First-principles data

When a neutral silver antisite on the calcium site (Ag_Ca) in Ag2CaSr2 (P4/mbm) (30-site supercell, all Δμ = 0 relative to the elemental phases) is calculated with DFT (r2SCAN), the energy of formation is 0.27 eV.
We ran PBEsol+D3(BJ) on Ga6NP3As2 (Pm) and found that its calculated E_gap (HOMO-LUMO) is 0.000 eV.
We ran DFT (r2SCAN) on Pb3SSeTe (Imm2) and found that its a is 4.393 Å, its lattice constant b is 6.271 Å and its unit cell dimension c is 13.21 Å.
When niobium at the aluminum position (Nb_Al) in rhombohedral lanthanum aluminate (R-3c) (1 of 8 replaced) is calculated with r²SCAN-L, the calculated widest gap in the density of states around E_F is 3.018 eV and the calculated E_gap (HOMO-LUMO) is 0.000 eV. Experiment gives undoped LaAlO3 (R-3c) a band gap of 5.6 eV (single crystal, optical measurement).
When a (110) film of Ti2NbRu3 (about 9 Å thick ({110} on the underlying cubic axes), with Ir for the outermost Ru) is calculated with DFT-PBEsol, the average DOS within approximately ±0.2 eV of the Fermi level is 0.521 states/eV per atom.
We ran mBEEF on a neutral selenium-site vacancy (V_Se) (site 2 of 3) in ordered CdS0.2Se0.6Te0.2 (Cm) (30-site supercell, all Δμ = 0 relative to the elemental phases) (remark: doubtful: it includes the strain energy of another functional's geometry) and found that its energy of formation is 2.85 eV.
When As2IrLaRh (P4/nmm) is calculated with DFT-PBEsol (remark: without LO-TO splitting), the highest-frequency Γ mode without LO–TO splitting is 266 cm⁻¹.
We ran WC on Ag4Cu (P4/mmm) and found that its average DOS within approximately ±0.4 eV of the Fermi level is 0.268 states/eV per atom.
When PtRhScZn (F-43m) is calculated with DFT (LDA), the average DOS within approximately ±0.2 eV of the Fermi level is 0.477 states/eV per atom and the average electron speed at the Fermi level is 3.707 10⁵ m/s.
When a sheet of TaWS4 (Pmmn) (3 layers) is calculated with DFT-PBEsol, the calculated energy band gap is 0.00 eV.
We ran HISS on NSi3Zr5 (P-31m) and found that its average DOS within approximately ±0.4 eV of the Fermi level is 0.312 states/eV per atom.
We ran DFT (r2SCAN) on germanium at the aluminum position (Ge_Al) in Ag7Al (Fm-3m) (1 of 4 replaced) and found that its average DOS within approximately ±0.4 eV of the Fermi level is 0.233 states/eV per atom.
We ran hybrid DFT (HSE06) on the (10-10) face of BaRh2Sb (R-3m) (t_film = 3.9 Å) and found that its E_vac − E_F is 2.85 eV.
We ran DFT (r2SCAN) on IrNb (Pnma) and found that its crystal density is 14.63 g cm⁻³, its average nearest-neighbor distance is 2.673 Å, its a is 5.191 Å, its lattice constant b is 4.487 Å, its unit cell dimension c is 5.558 Å and its average nearest-neighbor distance around Ir (CN = 11) is 2.801 Å. Experiment gives IrNb (L1_0, P4/mmm) a density of 15.2 g/cm³.
We ran r²SCAN+D3(BJ) on a sheet of ScTe3 (Cmcm) (1 layer) and found that its average nearest-neighbor distance is 3.001 Å, its out-of-plane distance between the outermost atoms is 8.670 Å and its a is 4.246 Å.
We ran DFT (r2SCAN) on Ag2Pt5Rh2 (Imm2) and found that its average nearest-neighbor distance around Ag (CN = 12) is 2.801 Å.
When a neutral Ta vacancy (6-fold site) in Ta2W2S7Te (P1) (24-atom cell) is calculated with r²SCAN+D3(BJ), the average DOS within approximately ±0.4 eV of the Fermi level is 0.385 states/eV per atom.
When CrF6Ge2 (P-1) is calculated with r²SCAN+rVV10 (remark: doubtful), the electron effective mass m* is 1.21 m_0.
We ran DFT-PBEsol on the (100) face of GeMoSi (P4/nmm) (t_film = 8.5 Å) and found that its E_vac − E_F is 4.75 eV.
We ran hybrid DFT (HSE06) on a (11-20)-oriented film of lithium bromide (t ≈ 8 Å, outermost Br atoms replaced with Cl) and found that its E_vac − E_CBM is 1.60 eV.
When kermesite (antimony oxysulfide) is calculated with rev-vdW-DF2, the heat of formation is -0.75 eV/atom.
We ran r²SCAN+SOC on a neutral gold-site vacancy (V_Au) (next to 11 Au and 1 Ti) in Au8Ti (I4/mmm) (27-site supercell) and found that its average DOS within approximately ±0.4 eV of the Fermi level is 0.643 states/eV per atom.
We ran DFT (r2SCAN) on rhenium at the zinc position (Re_Zn) in Ag2O4SiZn (Pc) (1 of 4 replaced) (remark: doubtful: two programs disagree under PBEsol) and found that its calculated E_gap (HOMO-LUMO) is 0.691 eV.
When Co2PtSi2 (P4/mbm) is calculated with DFT (r2SCAN), the heat of formation is -0.40 eV/atom.